DFT results

| compound | symmetry | system | method | remark | result | measured |
|---|---|---|---|---|---|---|
| SrY3Zn4 | P4/mmm | neutral strontium-on-yttrium antisite (Sr_Y) (site 1 of 3), 32-atom supercell, elemental reference states | SevenNet-l3i5 (machine-learned potential) | - | formation enthalpy 0.53 eV | - |
| NbPtB | Cmcm | neutral missing niobium atom (v_Nb), 30-atom supercell, elemental reference states | hybrid DFT (HSE06) | doubtful: it includes the strain energy of another functional's geometry | formation enthalpy 4.77 eV | - |
| Rh8Sn | I4/mmm | (001) surface, 7.7 Å film | AM05 | - | electron work function 4.77 eV | - |
| Ti6RuFe | - | (100) film, about 11 Å thick ({110} on the underlying tetragonal axes) | DFT (r2SCAN) | - | mean density of states in a window of roughly ±0.2 eV centred on EF 1.058 states/eV per atom | - |
| NaSrBO3 | P21/c | neutral B vacancy, 48-atom cell | DFT (r2SCAN) | - | calculated largest energy gap near the Fermi level 2.240 eV; calculated E_LUMO − E_HOMO 0.985 eV | - |
| K5AuP2 | R-3m | (11-20) surface plane, slab thickness = 11.1 Å | DFT (r2SCAN) | doubtful: it includes the strain energy of another functional's geometry | γ_surf 0.39 J/m^2 | - |
| MnP-type WP | Pnma | (110) surface plane, slab thickness = 7.0 Å | DFT (r2SCAN) | - | electron work function 4.65 eV | - |
| BaSr2S3 | C2/c | - | MACE-MPA-0 (machine-learned potential) | - | formation enthalpy -2.11 eV per atom | - |
| Mg3Cd3Zn2S8 | P-4 | Be substituting for Mg (site 1 of 2), 1 in 6 | DFT-PBEsol | - | ΔE_sub 0.92 eV | - |
| ScAgSn | P-6m2 | (11-20) surface, 4.7 Å film | SCAN | - | electron work function 4.38 eV | - |
| TaNiAl2 | P4/mmm | - | PBEsol+DMFT | - | max. long-lived d moment (PM state) 0.040 μB; max. instantaneous d moment 0.917 μB; QP mass enhancement 1.055 | - |
| WC-type ZrTe | - | - | PET-OMAD-S (machine-learned potential) | - | V/N 23.4 Å3/atom | volume 23.68 Å³/atom (diffraction) |